* Bi2LaO4Cl (P4/mmm), sheared by +0.75% between the [110] and [001] axes: PBE0@PBE calculated band gap 2.93 eV; vs experiment: unstrained Bi2LaO4Cl (P21/c): band gap = 2.79 eV (powder, optical absorption edge)
* ordered Na0.5Li0.5Cl0.5Br0.5 (R3m): PBE+D3(BJ) calculated band gap 4.49 eV
* rock-salt zinc monoxide (Fm-3m), (001) in-plane biaxial strain of +1.6%, no out-of-plane cell relaxation: WC calculated band gap 0.68 eV; vs experiment: unstrained ZnO (P63mc): band gap = 3.2 eV (300 K)
* Pb2Si3C3Sn2 (R3m), at 12 GPa: DFT (LDA) calculated band gap 0.00 eV
* Al2SeS (P63mc): HSE06@PBE calculated band gap 1.92 eV
* α-trisilicon tetranitride, under uniaxial strain of -1% in the [0001] direction: HSE06@PBE calculated band gap 6.00 eV; vs experiment: unstrained Si3N4 (P31c): optical gap = 5.6 eV (powder, diffuse reflectance edge)
* W2S3Te (P3m1), +1% uniaxial strain along [1-100]: PBE0@PBE calculated band gap 1.62 eV
* FeZn13 (C2/m), +0.5% biaxial strain in the (001) plane: r²SCAN+rVV10 calculated band gap 0.00 eV
* MnCl2 (manganous chloride) (C2/m): hybrid DFT (HSE06) calculated band gap 4.86 eV
* CdSiN2 (R3m): hybrid DFT (HSE06) calculated band gap 0.56 eV
* GaB3N2As2 (Pmm2): HSE03 calculated band gap 0.61 eV
* InH2F (P4/mmm), (001) plane strained biaxially by -1.5%: PBE+D3 calculated band gap 0.00 eV